Calculated properties

NiCo6Ge (P-6m2, hexagonal), -1.5% biaxial strain in the (0001) plane / r2SCAN / magnetization M: 1.34 μB per atom
Pb3HfMn2O9 (P-3m1, trigonal) / SCAN0 / magnetization M: 0.00 μB per atom
RhCo5 (C2/m, monoclinic) / r2SCAN / magnetization M: 1.69 μB per atom
Fe2Co5Ni3 (P3m1, trigonal) / BEEF-vdW / magnetization M: 1.50 μB per atom
DyCu2Si2 (I4/mmm, tetragonal), +1% uniaxial strain along [001] / PBEsol+SOC / magnetization M: 0.92 μB per atom
inverse Heusler Mn2CoAl / HSE06 (remark: doubtful) / magnetization M: 0.50 μB per atom [lab value: net moment = 0.482 μB/atom (on a polycrystal)]
Fe4SiGe3 (Cm, monoclinic), spins ferromagnetic / r2SCAN / magnetization M: 0.96 μB per atom
CaGd3Cd12 (P-6m2, hexagonal) / HSE06 / magnetization M: 1.42 μB per atom
CrPt7 (I4/mmm, tetragonal), -1.5% uniaxial strain along [001] / r2SCAN (remark: doubtful) / magnetization M: 0.37 μB per atom
NbCoNiAl (F-43m, cubic), -1.5% biaxial strain in the (001) plane, other dimensions held / revTPSS / magnetization M: 0.29 μB per atom
TiV3In2Si2 (P3m1, trigonal) / MVS / magnetization M: 0.16 μB per atom
Ti3Sn (Pm-3m), on the lattice of Sc3Sn / r2SCAN+SOC / magnetization M: 1.26 μB per atom